Compound & Space group & System & Theory & Remark & Result & expt. \\
\hline
strontium titanate & R-3 & -1.5% biaxial strain in the (10-10) plane & HISS & - & calculated direct gap Eg,dir 6.167 eV & unstrained SrTiO3 (cubic perovskite, Pm-3m): smallest direct gap = 3.77 eV (single crystal, 300 K, spectroscopic ellipsometry) \\
ordered Al0.25Ga0.75N & Pmm2 & - & DFT-LDA & - & V/N 11 Å³ per atom & - \\
Nb2BP & P63/mmc & - & GGA-PBEsol & - & B0 220 GPa & - \\
MnIrRhSn & Pmmm & - & r²SCAN & not the ground state & net magnetization 1.2 μ_B/atom & - \\
ordered PdSi0.5Ge0.5S3 & Cm & - & DFT-LDA & doubtful: it includes the strain energy of another functional's geometry & alloy formation enthalpy from the C2/m parent compounds PdGeS3 and PdSiS3 0.887 meV per atom & - \\
Ir3Si & I4/mcm & - & GGA-PBEsol & - & ρab (phonon-limited, 300 K) 86.91 micro-ohm cm; e-ph resistivity at 300 K (I ∥ c) 63.76 micro-ohm cm; EPC constant λ 0.461; conduction-electron mean free path at 300 K 3.258 nm & - \\
LiAgAl2 & P4/mmm & - & SCAN & - & N(E) within ~0.2 eV of EF 0.297 states/eV per atom; average Fermi velocity 7.325 10⁵ m/s & - \\
MnVCo6In4 & C2/m & - & GGA-PBEsol & without LO-TO splitting & highest-frequency Γ mode without LO–TO splitting 273 1/cm & - \\
NbW4MoC6 & P-6m2 & - & GGA-PBEsol & - & frequency of the lowest Γ-point optical mode (negative values denote imaginary frequencies) 75.56 1/cm; ρab (phonon-limited, 300 K) 13.43 micro-ohm cm; EPC constant λ 0.263; conduction-electron mean free path at 300 K 11.45 nm & - \\
PbWO5 & Cm & - & optB86b-vdW & - & calculated direct gap Eg,dir 1.200 eV & - \\
CoGa2Se4 & I-42m & on the lattice of MnGa2Se4 & HSE & - & net magnetization 0.0 μ_B/atom & - \\
WNbS2Se2 & Cm & - & HISS+SOC & - & calculated band-gap energy 0.0 eV & - \\
Zr3VRu4 & Im-3m & - & GGA-PBEsol & - & E_form -0.5 eV per atom & - \\
bismuth tantalate & I41/amd & - & GGA-PBEsol & without LO-TO splitting & highest-frequency Γ mode without LO–TO splitting 890 1/cm & - \\
Sc2Se2Te & Immm & - & GGA-PBEsol & - & me* 0.41 m_0 & - \\
Al3B2P3N2 & R3m & - & MACE-MPA-0 (machine-learned potential) & - & V/N 13 Å³ per atom & - \\
Cs2LiInCl6 & P-3m1 & - & r²SCAN & without LO-TO splitting & highest-frequency Γ mode without LO–TO splitting 342 1/cm & Cs2LiInCl6 (R-3m): highest zone-centre phonon = 321 cm⁻¹ (powder, Raman) \\
Zr3Mn2Pd & P4/mmm & - & HSE & - & V/N 17 Å³ per atom & - \\
ordered Cu2Sn0.5Si0.5S3 & Cm & - & r²SCAN & without LO-TO splitting & highest-frequency Γ mode without LO–TO splitting 523 1/cm & - \\
BiInSe3 & R3m & - & rVV10 & - & E_form -0.4 eV per atom & - \\
Ta2FeCoNi4 & Cmmm & - & AM05 & - & calculated band-gap energy 0.0 eV & - \\
Sc2Cd & Cmcm & on the lattice of Sc2Zn & HSE & - & N(E) within ~0.2 eV of EF 0.737 states/eV per atom & - \\
LaY3O8 & Cm & - & GGA-PBEsol & - & orientationally averaged effective hole mass (harmonic average) 1.403 m_0; Hill shear modulus 60.02 GPa; VRH-averaged elastic modulus E 154.0 GPa; Γ-point frequency of the computational cell's topmost phonon branch 854.5 1/cm; alloy formation enthalpy from the Amm2 parent compounds LaO2 and YO2 6.070 meV per atom; ν (Hill average) 0.283 & - \\
Hf2SiP3 & P-4m2 & - & rev-vdW-DF2 & - & N(E) within ~0.2 eV of EF 0.271 states/eV per atom & - \\